{"formula": "(001) CuAl4 surface", "sg": "Immm, No. 71", "case": "film thickness 14.0 Å", "xc": "RPBE+D3", "remark": "doubtful: it includes the strain energy of another functional's geometry", "surface energy σ [J/m2]": 1.19}
{"formula": "In3Sn", "sg": "Fm-3m, No. 225", "xc": "DFT (PBE)", "remark": "doubtful", "DOS within ~0.4 eV of EF [states/eV per atom]": 0.453}
{"formula": "NiCr2O4", "sg": "Fd-3m, No. 227", "case": "neutral native O interstitial, 28 atoms per supercell", "xc": "WC", "DOS within ~0.4 eV of EF [states/eV per atom]": 0.446, "spin polarisation in the vicinity of the Fermi level [%]": 86.71, "total spin magnetic moment of the cell [μB]": 14, "maximum local spin moment [μB]": 2.638}
{"formula": "Zn6S4SeTe", "sg": "P3m1, No. 156", "case": "neutral native Se interstitial, 36 atoms per supercell", "xc": "HSE06@PBE", "computed max. energy gap near EF [eV]": 1.719, "computed highest occupied to lowest unoccupied eigenvalue gap [eV]": 1.719}
{"formula": "InAl4Sb5", "sg": "P1", "case": "neutral Al vacancy (site 3 of 4), 30-atom cell", "xc": "AM05", "maximum local spin moment [μB]": 0.174}
{"formula": "Ga3AlN3P", "sg": "P3m1", "xc": "DFT (PBEsol)", "DOS within ~0.4 eV of EF [states/eV per atom]": 0.068}
{"formula": "Ni2In3", "sg": "P-3m1", "xc": "PET-OMAD-S (machine-learned potential)", "average volume per atom [Å³ per atom]": 17.4, "measured": "volume = 17.65 Å³/atom (diffraction)"}
{"formula": "LiAgO", "sg": "I4/mmm, No. 139", "xc": "DFT (PBE)", "lattice parameter a [Å]": 9.278, "unit cell dimension c [Å]": 3.815, "theoretical density [g/cc]": 5.291, "average nearest-neighbour interatomic distance [Å]": 1.999, "average distance between O and its 6 nearest neighbours [Å]": 2.049}